Calculated properties

Within r²SCAN, Ti4LaSe8 in R-3m is found to have a cell volume per atom of 25 Å³ per atom. anti-Ruddlesden-Popper Sr4Sb2O was studied in r2SCAN+rVV10, where its cell volume per atom equals 30 Å³ per atom. AuInS2 in I-42d was studied in r²SCAN, where its cell volume per atom equals 24 Å³ per atom. Within r²SCAN, ordered Sr0.5Ca0.5O2 in C2 is found to have a cell volume per atom of 14 Å³ per atom. TiNiIr2 in Cmmm was studied in r²SCAN, where its cell volume per atom equals 13 Å³ per atom. Within r2SCAN+rVV10, chalcopyrite CuBSe2 in I-42d is found to have a cell volume per atom of 17 Å³ per atom. SnIn2MgO6 in R3 was studied in r²SCAN, where its cell volume per atom equals 12 Å³ per atom. When Ca3BN3 (P4/mmm) is measured, the volume is 14.78 Å³/atom (diffraction). Ca3BN3 in P4/mmm was studied in r²SCAN, where its cell volume per atom equals 15 Å³ per atom. Within r²SCAN, BiPtS in P213 is found to have a cell volume per atom of 21 Å³ per atom. Ca5Ga6O14 in Cmc21 was studied in r²SCAN, where its cell volume per atom equals 14 Å³ per atom. Within r²SCAN, MoCaN2 in P63/mmc is found to have a cell volume per atom of 11 Å³ per atom. Within r²SCAN, Li3V4O12 in P1 is found to have a cell volume per atom of 10 Å³ per atom. cubic Rb3Bi in Fm-3m was studied in r2SCAN+rVV10, where its cell volume per atom equals 44 Å³ per atom. Sc5CCl8 in C2/m was studied in r²SCAN, where its cell volume per atom equals 21 Å³ per atom. Experiment gives Ag2SO4 (Fddd) a volume of 13.40 Å³/atom (diffraction). Ag2SO4 in Fd-3m was studied in r²SCAN, where its cell volume per atom equals 12 Å³ per atom. InCuTi in P63/mmc was studied in r²SCAN, where its cell volume per atom equals 17 Å³ per atom. Experimentally, BaTm2NiO5 (Immm) has a volume of 13.41 Å³/atom (diffraction). Within r2SCAN+U, BaTm2NiO5 in Immm is found to have a cell volume per atom of 13 Å³ per atom. Within r2SCAN+U, SrCuS2O6 in C2/c is found to have a cell volume per atom of 14 Å³ per atom. Within r2SCAN+rVV10, Ni5SnAs2 in Immm is found to have a cell volume per atom of 13 Å³ per atom. Au8Mn in I4/mmm was studied in r2SCAN+rVV10, where its cell volume per atom equals 17 Å³ per atom. Within r2SCAN+U, Cu2CoAs2O8 in P-1 is found to have a cell volume per atom of 12 Å³ per atom. Within r2SCAN+rVV10, SnAlAgS4 in I-4 is found to have a cell volume per atom of 24 Å³ per atom. Within r²SCAN, Ga4Mg4Sm3 in Immm is found to have a cell volume per atom of 22 Å³ per atom. When AlN (P63mc) is measured, the volume is 10.43 Å³/atom (diffraction). rock-salt AlN was studied in HSE06, where its cell volume per atom equals 8 Å³ per atom.